Calculated properties

HSE06 predicts that Ta3Nb3As3Sb2P (space group C2) (-2.25% biaxial strain in the (001) plane) has a mean atomic volume of 18 A^3/atom.
PET-OMat-S (machine-learned potential) gives Hf2CSb (space group R-3m) a mean atomic volume of 18 A^3/atom.
HISS predicts that Ca1 Mg1 O5 Zn3 (space group No. 44) has a mean atomic volume of 13 A^3/atom.
GGA-PBEsol predicts that Al1 Mg1 Pd2 (space group No. 225) has a mean atomic volume of 15 A^3/atom.
r2SCAN+D3(BJ)-ATM gives Al1 I4 Li1 (space group No. 82) (-1% biaxial strain in the (100) plane) a mean atomic volume of 39 A^3/atom.
HSE06 gives Al1 As1 P1 Tl1 (space group No. 160) a mean atomic volume of 25 A^3/atom.
GGA-PBEsol gives GaAl3P3As (space group Pm) a mean atomic volume of 21 A^3/atom.
SCAN+rVV10 predicts that Au1 Ta1 (space group No. 67) (at 20 GPa) has a mean atomic volume of 16 A^3/atom.
r2SCAN+D3(BJ)+SOC predicts that Hg1 S1 Se2 Zn2 (space group No. 156) has a mean atomic volume of 23 A^3/atom.
HSEsol gives Cu1 N1 Y3 (space group No. 221) a mean atomic volume of 21 A^3/atom.
r²SCAN gives O12 Pb3 Sr4 Zr1 (space group No. 2) a mean atomic volume of 14 A^3/atom.
SevenNet-l3i5 (machine-learned potential) predicts that Ca2 Ni2 Zn1 (space group No. 71) (+0.8% biaxial strain in the (100) plane) has a mean atomic volume of 19 A^3/atom.
r2SCAN-L predicts that RhPt2Pd (space group P4/mmm) has a mean atomic volume of 15 A^3/atom.
r²SCAN predicts that Ti2N2O (space group C2/m) has a mean atomic volume of 11 A^3/atom.
WC gives Na2SrS2 (space group P-3m1) a mean atomic volume of 25 A^3/atom.
GGA-PBEsol predicts that A15 Ta3Au (space group Pm-3n) (-1% biaxial strain in the (001) plane) has a mean atomic volume of 17 A^3/atom. When unstrained Ta3Au (Pm-3n) is measured, the volume is 17.78 Å³/atom (diffraction).
GGA-PBEsol predicts that As1 Bi2 In4 P1 (space group No. 82) (-0.75% biaxial strain in the (001) plane) has a mean atomic volume of 32 A^3/atom.
PET-OMAD-S (machine-learned potential) predicts that MgCd3Te3Se (space group R3m) has a mean atomic volume of 32 A^3/atom.
r²SCAN predicts that Pb2Be2SSe3 (space group P3m1) has a mean atomic volume of 25 A^3/atom.
r2SCAN+D3(BJ) predicts that S2 Se1 (space group No. 5) has a mean atomic volume of 26 A^3/atom.
PET-MAD-S 1.6 (machine-learned potential) predicts that CuAu-ordered GaAlN2 (space group P-4m2) has a mean atomic volume of 11 A^3/atom.
r²SCAN gives Ca1 F6 Ni1 (space group No. 148) a mean atomic volume of 13 A^3/atom.
HSEsol+SOC predicts that Cu1 Ir1 Sc1 (space group No. 63) has a mean atomic volume of 16 A^3/atom.
HSE06 gives YGaTe2 (space group Amm2) a mean atomic volume of 26 A^3/atom.
r²SCAN predicts that Al2 O4 Sr1 (space group No. 11) has a mean atomic volume of 11 A^3/atom. Experiment gives Al2 O4 Sr1 (P21) a volume of 13.71 Å³/atom (diffraction).
MACE-MPA-0 (machine-learned potential) predicts that Cd1 Cl6 Na2 Sr1 (space group No. 225) has a mean atomic volume of 32 A^3/atom.
SevenNet-l3i5+D3(BJ) (machine-learned potential) predicts that Ag1 Au1 S1 (space group No. 11) (-2% biaxial strain in the (100) plane) has a mean atomic volume of 22 A^3/atom.
r²SCAN gives Al1 Ba2 Nb1 O6 (space group No. 225) (at 1.5 GPa) a mean atomic volume of 13 A^3/atom.
r²SCAN gives La2CuGaSb (space group P4/mmm) a mean atomic volume of 28 A^3/atom.
GGA-PBEsol predicts that Ge1 Si1 Ta1 (space group No. 129) has a mean atomic volume of 16 A^3/atom.
rSCAN predicts that At3 Ca5 P3 Sr1 (space group No. 8) (at 6 GPa) has a mean atomic volume of 28 A^3/atom.
GGA-PBEsol gives Cs2 F6 Pd1 (space group No. 164) (at 5 GPa) a mean atomic volume of 16 A^3/atom. Measurements on Cs2 F6 Pd1 (Fm-3m) at ambient pressure find a volume of 20.25 Å³/atom (diffraction).